First-principles data

Task: estimate the r2SCAN meta-GGA result for a neutral Mg-on-Na antisite (Mg_Na) in NaMgBO3 [#15] (supercell size: 36 atoms).
Answer: mean outward shift of the defect site's first shell of neighbours -0.064 Å and largest shift of a host atom 0.181 Å

Q: What does DFT (PBE) give for PdCoOSe [R3m]?
A: The lattice constant a is 3.172 Å, the lattice constant c is 19.95 Å, the density is 7.460 g/cm³, the mean distance to the nearest neighbour is 2.080 Å and the shortest distance between two atoms is 2.001 Å.

Task: estimate the PBE+D3(BJ) result for a 2D slab of MoPI [#186] (layer count 1).
Answer: cleavage energy 1.20 J/m2

Q: What does PBE+D3(BJ) give for a 2D slab of AuGaS2 [#160] (layer count 1)?
A: The cleavage energy is 0.46 J/m2.

Q: What does PET-OMat-S (machine-learned potential) give for the (010) surface of Ca2SnGe [#38] (9.4 Å slab)?
A: The surface energy is 0.74 J/m2.

Q: What does DFT (PBE) give for Al substituting for Zn (site 2 of 3) in MgCd2Zn3O6 [P3m1] (1 in 9)?
A: The substitution energy is -3.60 eV.

Task: estimate the HSE06@PBE result for the (100) surface of HfO2 [#137] (7.2 Å slab).
Answer: ionization potential 7.13 eV

Task: estimate the PBEsol+D3 result for defect chalcopyrite ZnGa2S4.
Answer: theoretical widest gap near the Fermi level 2.514 eV and theoretical gap between filled and empty levels 2.514 eV

Task: estimate the WC result for the (11-20) surface of SrAu2 [#191] (4.8 Å slab).
Answer: work function 4.33 eV

Q: What does DFT-LDA give for a sheet of gamma-InSe [R3m] (3 layers)?
A: The electron affinity is 5.12 eV.
In the lab, InSe (layered, R3m) shows an electron affinity of 4.45 eV (few layers).

Q: What does PBE0@PBE give for a sheet of Mo4Se3STe4 (remark: doubtful)?
A: The ionization potential is 6.11 eV.

Task: estimate the vdW-DF-C09 result for a 2D slab of MnReS4 [#2] (number of layers: 2) (remark: doubtful).
Answer: ionization potential 5.80 eV